Calculated properties

Ag1 Pd2 Pt2 Sr1 in Imm2 by SevenNet-0 (machine-learned potential) (remark: without LO-TO splitting) => highest Γ-point phonon frequency 219 cm^-1
Na2CuSbS4 in I-42m by PET-OMAD-S (machine-learned potential) (remark: without LO-TO splitting) => highest Γ-point phonon frequency 346 cm^-1
Bi1 Sb1 Te6 Y2 in Pm by DFT (PBEsol) (remark: without LO-TO splitting) => highest Γ-point phonon frequency 161 cm^-1
CuAl2-type Ta2Ni in I4/mcm, biaxial ε∥ = -2%, (100) plane by DFT (PBEsol) (remark: without LO-TO splitting) => highest Γ-point phonon frequency 373 cm^-1
Ge1 Sr2 Zn3 in R-3m by DFT (PBEsol) (remark: without LO-TO splitting) => highest Γ-point phonon frequency 159 cm^-1
Ag1 Ba2 O4 Y1 in P4/mmm by HSE06 hybrid DFT (remark: without LO-TO splitting) => highest Γ-point phonon frequency 625 cm^-1
Al3 Au4 Ti1 in P4/mmm by DFT (PBEsol) (remark: without LO-TO splitting) => highest Γ-point phonon frequency 283 cm^-1
A15 V3Ga, biaxial ε∥ = -1.5%, (001) plane by PET-MAD-S 1.6 (machine-learned potential) (remark: without LO-TO splitting) => highest Γ-point phonon frequency 262 cm^-1
Ca1 Pb2 Sn1 Te4 in P4/mmm by r2SCAN meta-GGA (remark: without LO-TO splitting) => highest Γ-point phonon frequency 147 cm^-1
Hg3 Mg1 Se1 Te3 in R3m, biaxial ε∥ = +1.6%, (0001) plane by r2SCAN meta-GGA (remark: without LO-TO splitting) => highest Γ-point phonon frequency 252 cm^-1
BaSrCu2P2 in P-3m1 by HSE06 hybrid DFT (remark: without LO-TO splitting) => highest Γ-point phonon frequency 243 cm^-1
Al7 Ru1 in P2/m by DFT (PBEsol) (remark: without LO-TO splitting) => highest Γ-point phonon frequency 394 cm^-1
La2 Mg1 N2 in I4/mmm by PET-MAD-S 1.6 (machine-learned potential) (remark: without LO-TO splitting) => highest Γ-point phonon frequency 334 cm^-1
C6 Nb1 Si5 in P3m1 by PET-OMAD-S (machine-learned potential) (remark: without LO-TO splitting) => highest Γ-point phonon frequency 862 cm^-1
Sr2AgAuO4 in C2/m by r2SCAN meta-GGA (remark: without LO-TO splitting) => highest Γ-point phonon frequency 554 cm^-1
Al5 As6 In1 in P3m1 by r2SCAN meta-GGA (remark: without LO-TO splitting) => highest Γ-point phonon frequency 387 cm^-1
Li2 Nb1 O6 Ta1 in Amm2 by PET-OMat-S (machine-learned potential) (remark: without LO-TO splitting) => highest Γ-point phonon frequency 863 cm^-1
Ag1 Cu1 Ge1 S3 Se1 Sr1 in P1 by HISS (remark: without LO-TO splitting) => highest Γ-point phonon frequency 420 cm^-1
Ba3Mg3AsP2H3 in R3 by r2SCAN meta-GGA (remark: without LO-TO splitting) => highest Γ-point phonon frequency 994 cm^-1
Pb3 S4 Sn1 in Amm2 by rVV10 (remark: without LO-TO splitting) => highest Γ-point phonon frequency 236 cm^-1
Be4 Cd1 Te5 in I-4m2, +1.6% uniaxial deformation along [001] by HSE06 hybrid DFT (remark: without LO-TO splitting) => highest Γ-point phonon frequency 521 cm^-1
As2 Ga5 N3 in R3m, lattice fixed to that of Ga5N3P2 by DFT (PBEsol) (remark: without LO-TO splitting) => highest Γ-point phonon frequency 658 cm^-1
Ca4 Cd1 S6 Sr1 in C2/m, lattice fixed to that of SrCa4CdSe6 by DFT (PBEsol) (remark: without LO-TO splitting) => highest Γ-point phonon frequency 231 cm^-1
Au1 Br3 in P-1 by HSE06+D3 (remark: without LO-TO splitting) => highest Γ-point phonon frequency 262 cm^-1
Al3 Cu1 Sb2 Te2 in P-4m2 by r2SCAN meta-GGA (remark: without LO-TO splitting) => highest Γ-point phonon frequency 349 cm^-1
WFe2Ni in I4/mmm by DFT (PBEsol) (remark: without LO-TO splitting) => highest Γ-point phonon frequency 257 cm^-1
Li3 N1 in Pm-3m by HSE06 hybrid DFT (remark: without LO-TO splitting) => highest Γ-point phonon frequency 688 cm^-1
Sr2Hf3O8 in C2/m, at 3 GPa by r2SCAN meta-GGA (remark: without LO-TO splitting) => highest Γ-point phonon frequency 676 cm^-1
Ga6N4PAs in P3m1 by r2SCAN meta-GGA (remark: without LO-TO splitting) => highest Γ-point phonon frequency 658 cm^-1
VNbMo4 in P-3m1 by HSE06 hybrid DFT (remark: without LO-TO splitting) => highest Γ-point phonon frequency 306 cm^-1
Fe3 Mg1 Sn2 in P6/mmm by r2SCAN meta-GGA (remark: doubtful; without LO-TO splitting) => highest Γ-point phonon frequency 329 cm^-1
Cd1 K4 P2 in R-3m by DFT (PBEsol) (remark: without LO-TO splitting) => highest Γ-point phonon frequency 344 cm^-1 [experimental value: highest zone-centre phonon 355 cm⁻¹ (powder, far-infrared absorption)]